First-principles data

IPZr, two-dimensional crystal
functional: HSE06@PBE
remark: doubtful
ionization energy: 6.78 eV

Ni₅PtSi₃ [Amm2, No. 38], ε_biax = -2.4% in the (001) plane
functional: DFT-PBE
density of states within about 0.2 eV of the Fermi level: 0.274 states/eV per atom

BPt₄Y [P6/mmm, No. 191]
functional: LAK
calculated band gap: 0.00 eV

Ga₂Li₃ [R-3m, No. 166], in the unit cell of Li₃Al₂
functional: DFT-r2SCAN
mean distance to the nearest neighbour: 2.721 Å
mean distance from the Ga site to its 14 nearest neighbours: 2.928 Å

Bi2FeAlO6 [R3]
functional: DFT (LDA)
remark: not the ground state
mean electron mass: 3.24 m_e

GeMoSi [Pnma, No. 62]
functional: DFT-PBEsol
lattice constant a: 6.199 Å
lattice constant b: 3.365 Å
lattice constant c: 8.488 Å
density: 7.378 g/cm³
mean distance to the nearest neighbour: 2.535 Å
shortest distance from Ge to its first shell of neighbours: 2.512 Å

HfN₄Nb₂Ta [P2/m, No. 10], pressurized to 2.5 GPa
functional: DFT-r2SCAN
lattice constant a: 5.411 Å
lattice constant b: 3.130 Å
lattice constant c: 5.427 Å
density: 11.52 g/cm³
mean distance to the nearest neighbour: 2.194 Å
shortest distance from Hf to its first shell of neighbours: 2.190 Å

GeO₃Sn [Amm2, No. 38]
functional: DFT-r2SCAN
hole mass (harmonic mean over directions): 1.481 m_e

F₆GaLiNi [P-31c, No. 163]
functional: DFT-r2SCAN
net moment: 0.22 μB/atom

beta-diniobium nitride
functional: SevenNet-0 (machine-learned potential)
energy of formation: -0.87 eV/atom
observed: formation enthalpy = -255.6 kJ/mol (298.15 K, combustion bomb calorimetry)

ordered HgS₀.₂₅Se₀.₂₅Te₀.₅ [P3m1, No. 156]
functional: MACE-MPA-0 (machine-learned potential)
shear modulus (Hill average): 13.42 GPa
Young's modulus (Hill average): 35.97 GPa
elastic constant C11: 57.96 GPa
elastic constant C12: 32.49 GPa
elastic constant C13: 23.91 GPa
elastic constant C33: 61.73 GPa

ordered W₀.₇₅Mo₀.₂₅S₁.₂₅Se₀.₇₅ [Pm, No. 6], pressurized to 2 GPa
functional: PBE0@PBE
calculated smallest direct gap: 2.376 eV

BiPPbSn [R3m, No. 160]
functional: revPBE+D3(BJ)
lowest optical phonon at the zone centre (negative if imaginary): 24.50 cm⁻¹

GeBi2Te4, sheet, -1% biaxial strain in its plane
functional: MACE-MPA-0 (machine-learned potential)
energy relative to the unstrained cell: 1.307 meV/atom
mean in-plane stress, positive in tension: -0.901 N/m

ordered Rb₀.₅Na₀.₅PbBr₃ [P4/mmm, No. 123]
functional: DFT (LDA)
mean electron mass: 0.17 m_e

zinc silicon nitride [P3m1, No. 156], ε_biax = +2.4% in the (0001) plane
functional: GW (G0W0 from PBE)
calculated smallest direct gap: 1.402 eV

W2MoSi6 [C222]
functional: PET-OMAD-S (machine-learned potential)
bulk modulus: 211 GPa

Cd₇S₂Se₅ [R3m, No. 160]
functional: MACE-MPA-0 (machine-learned potential)
energy of formation: -0.63 eV/atom

cubic perovskite cesium cadmium fluoride
functional: MS2
energy of formation: -2.45 eV/atom

Ag₃InSnZn₃ [Pm, No. 6]
functional: DFT-r2SCAN
calculated band gap: 0.00 eV

BaSc2ZrS4 [C2/m], +0.75% biaxial strain in the (001) plane
functional: DFT-PBE
volume: 22.6 Å³/atom

Al₆AsP₄Sb [Cm, No. 8]
functional: PET-OMAD-S+D3(BJ) (machine-learned potential)
volume: 21.5 Å³/atom

ε-Ti2N [P42/mnm], +1% biaxial strain in the (001) plane
functional: DFT-PBE
calculated band gap: 0.00 eV

FeO₃V [R3c, No. 161], ε_biax = -3% in the (0001) plane
functional: DFT-r2SCAN
lattice constant a: 4.897 Å
lattice constant c: 13.98 Å
density: 5.310 g/cm³
mean distance to the nearest neighbour: 1.922 Å
shortest distance from Fe to its first shell of neighbours: 1.968 Å
longest distance from Fe to its first shell of neighbours: 2.120 Å

lanthanum tantalate [P-4m2, No. 115]
functional: DFT-r2SCAN
mean electron mass: 0.85 m_e

SrSnSi2 [P4/mmm], at 0.5 GPa
functional: PBE+SOC
volume: 23.2 Å³/atom

Cu₃Ga₂O₆Sc [C2/m, No. 12]
functional: DFT-r2SCAN
energy of formation: -1.85 eV/atom

AsAuGaP [Pm, No. 6]
functional: PET-MAD-S 1.6 (machine-learned potential)
lowest optical phonon at the zone centre (negative if imaginary): 35.40 cm⁻¹

HfVTiO6 [P3m1], at 10 GPa
functional: DFT (LDA)
net moment: 0.11 μB/atom

ordered Sn₀.₂Ge₀.₄Si₀.₄ [R3m, No. 160], pressurized to 4 GPa
functional: DFT-PBEsol
calculated band gap: 0.00 eV

Sn3SiGe5C9 [P31m], +1% biaxial strain in the (0001) plane
functional: HSE06@PBE
calculated band gap: 2.05 eV

ordered Si₂.₅Ge₀.₅N₄ [Pm, No. 6], ε = +2.4% along [010], all other strain components zero
functional: DFT (LDA)
calculated smallest direct gap: 3.813 eV